Calculations on HfS3 (hafnium sulfide) in P21/m (uniaxial strain ε = +3% along [010]) with HSE06+D3 yield a unit-cell parameter a of 5.051 angstrom, a lattice parameter b of 3.685 angstrom, a cell length c of 9.044 angstrom, a mass density of 5.459 g cm⁻³, an avg. NN distance r_NN of 2.321 angstrom and a shortest center-to-vertex distance in the Hf coordination polyhedron of 2.589 angstrom. When HfS3 (monoclinic ZrSe3-type, P21/m) is measured, a = 5.114, b = 3.608, c = 8.974 Å (powder XRD, on the paper's own axes). When unstrained HfS3 (P21/m) is measured, the density is 5.7 g/cm³.

With PBEsol+DMFT, we obtain for the Sc-La-Ru-Sn compound ScLaRu2Sn2 in P4mm a largest screened d-shell local moment in the paramagnetic phase of 0.037 μB, a max. d-shell μ_inst of 1.464 μB and a mass enhancement factor of 1.053.

With r2SCAN meta-GGA, we obtain for CuGaC4P4 in P-43m a calculated band-gap energy of 3.16 eV.

With DFT-LDA, we obtain for the Ag-Sn-Bi compound AgSnBi in F-43m (remark: without LO-TO splitting) a highest phonon wavenumber at q = 0 (without LO–TO splitting) of 111 cm-1.

Calculations on BaHfSe3 in P-1 with AM05 yield a calculated E_g (direct) of 0.225 eV.

Calculations on CoSiO3 in Pmma with DFT (PBEsol) (remark: doubtful: it includes the strain energy of another functional's geometry) yield a formation energy from the elements of -1.82 eV per atom.

With r2SCAN meta-GGA, we obtain for the La-Sc compound La4Sc in R-3m (pressure: 1 GPa) a unit-cell parameter a of 3.617 angstrom, a cell length c of 43.76 angstrom, a mass density of 6.034 g cm⁻³, an avg. NN distance r_NN of 3.491 angstrom, a shortest center-to-vertex distance in the La coordination polyhedron of 3.406 angstrom and a longest La bond length in the first coordination shell of 3.713 angstrom.

Calculations on KAlS2 in C2/c with PBEsol+SOC (remark: doubtful) yield a direction-averaged hole mass m_h (harmonic mean) of 2.367 m_e.

Calculations on Na2SnSTe2 in P3m1 with PET-OMAD-S (machine-learned potential) yield a formation energy from the elements of -0.55 eV per atom.

With r2SCAN meta-GGA, we obtain for Cu3ScAl2O6 (copper scandium aluminum oxide) in C2/m a calculated band-gap energy of 2.36 eV.

With r2SCAN meta-GGA, we obtain for Sn3Ge2 in Imm2 (at 1 GPa) (remark: without LO-TO splitting) a highest phonon wavenumber at q = 0 (without LO–TO splitting) of 239 cm-1.

With DFT (PBEsol), we obtain for Y2InGaSe in Cm a cell volume per atom of 23.2 Å³/atom.

Calculations on the Ru-Cu-Al compound Ru2CuAl in P4mm with PET-MAD-S 1.6 (machine-learned potential) yield a cell volume per atom of 13.0 Å³/atom.

Calculations on TaW3Ru2 in Cmmm (on the lattice of TaW3Ag2) with HSE06 hybrid DFT yield a calculated band-gap energy of 0.00 eV.

With DFT (PBEsol), we obtain for V2NAs in P63/mmc a min. optical phonon freq. at Γ (imag. as negative) of 111.4 cm-1, a ρ_ab (phonon-limited, 300 K) of 37.67 μΩ-cm, a phonon-induced electrical resistivity in the c direction at 300 K of 32.69 μΩ-cm, an electron-phonon mass enhancement parameter λ of 0.688 and a mean free path of electrons at 300 K of 2.726 nm.

Calculations on antiperovskite Co3PdN with DFT (PBEsol) yield an incompressibility of 245 GPa.